DFT results

1. Sn2BiTaO6 (No. 25), keeping the Pb2BiTaO6 lattice: hybrid DFT (HSE06) computed direct band gap 2.667 eV
2. W2Mo2S7Se (No. 156): DFT (PBEsol) (remark: doubtful) average electron effective mass 0.64 m₀
3. Ta2NbPSe10 (No. 25): SevenNet-l3i5 (machine-learned potential) lowest optical phonon frequency at Γ (imaginary shown as negative) -78.31 cm⁻¹
4. CuZn2ScS4 (No. 121): DFT (PBEsol) ΔEf -1.0 eV per atom
5. Ga3AlP2Sb2 (No. 38): DFT (PBE) length of lattice vector a 4.140 Å, unit-cell parameter b 8.274 Å, c 11.77 Å, mass density 4.463 g/cm^3, nearest-neighbor distance averaged over all atoms 2.493 Å
6. BaAu2Se2 (No. 139): PET-OMAD-S (machine-learned potential) Hill shear modulus 18.80 GPa, modulus of elasticity (Hill average) 51.50 GPa, elastic tensor component C11 102.8 GPa, elastic tensor component C12 40.64 GPa, elastic tensor component C13 53.13 GPa, elastic tensor component C33 92.24 GPa
7. KLaPt2Sb2 (No. 25), -0.5% (001) biaxial strain: PET-OMat-S (machine-learned potential) average volume per atom 27 Å³ per atom
8. KCoGaF6 (No. 74): PBE+U average volume per atom 16 Å³ per atom
9. Hf2SnS3Se3, two-dimensional crystal, -3% equibiaxial in-plane strain: DFT (PBE) average electron effective mass 0.33 m₀
10. LiFeS2O8 (P21): DFT (r2SCAN) magnetization M 0.0 Bohr magnetons per atom
11. W2PdNi (No. 47): DFT (PBEsol) average volume per atom 14 Å³ per atom
12. BaSrZrTiO6 (No. 47), under uniaxial strain of -2.4% in the [010] direction: DFT (PBE) longest Sr bond length in the first coordination shell 2.908 Å, strain averaged over the two transverse directions 0.615 %
13. disilicon dinitride oxide (No. 36): DFT (r2SCAN) computed direct band gap 5.409 eV
14. MgBi2O5 (No. 63): DFT (PBE) DOS near EF (about ±0.4 eV) 0.306 states/eV per atom
15. Cd4SnSiO8 (No. 82), under uniaxial strain of +0.75% in the [001] direction: DFT (PBEsol) energy relative to the unstrained structure 0.001 meV per atom, uniaxial stress σ (positive in tension) 0.313 GPa
16. Y2AlBN4 (No. 8), pressure: 7.5 GPa: DFT (r2SCAN) (remark: doubtful) directionally averaged hole effective mass (harmonic mean) 1.875 m₀
17. Mo2SeTe3 (No. 156): DFT-LDA computed energy band gap 0.4 eV
18. gamma-H2CdO2: PBE+D3(BJ) incompressibility 64 GPa; vs experiment: H2CdO2 (P-3m1): bulk modulus = 37.6 GPa (powder, 300 K, X-ray diffraction in a diamond anvil cell)
19. InAlSb2 (No. 160), pressure: 8 GPa: GW (G0W0@PBE) computed direct band gap 1.711 eV
20. 51R-carborundum: LAK (remark: doubtful: it includes the strain energy of another functional's geometry) ΔEf -0.3 eV per atom; vs experiment: SiC (phase not stated): formation enthalpy = -66.98 kJ/mol (298 K)
21. NbWMoSi6 (No. 44): MACE-MPA-0 (machine-learned potential) incompressibility 237 GPa
22. CdZnSSe (P3m1), at 2 GPa: DFT-LDA (remark: without LO-TO splitting) top zone-centre optical mode 296 cm⁻¹
23. CdSnSeTe (No. 156), keeping the CdZnSeTe lattice: DFT (PBE) nearest-neighbor distance averaged over all atoms 2.593 Å, average Sn-site bond length (4 nearest neighbors) 2.717 Å
24. zirconium orthogermanate (No. 4): DFT-LDA average Ge-site bond length (7 nearest neighbors) 2.082 Å
25. C1b MnPtSn, pressure: 12 GPa: DFT (PBE) average volume per atom 18 Å³ per atom; vs experiment: MnPtSn (F-43m) at ambient pressure: volume = 20.47 Å³/atom (diffraction)
26. YLuO3 (No. 156), -3% (0001) biaxial strain: SCAN computed direct band gap 4.816 eV
27. NiBi2SnO6 (No. 146): DFT (PBEsol) highest spin moment of any atom 1.538 μB
28. MgPbCSe (No. 160): r2SCAN+D3(BJ) DOS near EF (about ±0.2 eV) 0.133 states/eV per atom
29. TaCrN2 (No. 44): PW91 DOS near EF (about ±0.2 eV) 0.526 states/eV per atom, average Fermi velocity 2.160 10⁵ m/s, near-EF spin polarization 67.65 %, highest spin moment of any atom 0.993 μB
30. SnSi4 (No. 8), +1.2% (001) biaxial strain: MACE-MPA-0 (machine-learned potential) average volume per atom 24 Å³ per atom
31. Hf2CN (No. 166), under biaxial strain of +1% in the (0001) plane, other dimensions fixed: DFT (PBEsol) DOS near EF (about ±0.2 eV) 0.233 states/eV per atom, energy relative to the unstrained structure 4.637 meV per atom, average in-plane stress (σxx + σyy)/2 (tensile > 0) 6.285 GPa
32. AgAuS (No. 63): DFT (PBEsol) transverse acoustic velocity vT in polycrystalline form 1.186 km s⁻¹, Debye temperature from elastic constants 146.5 K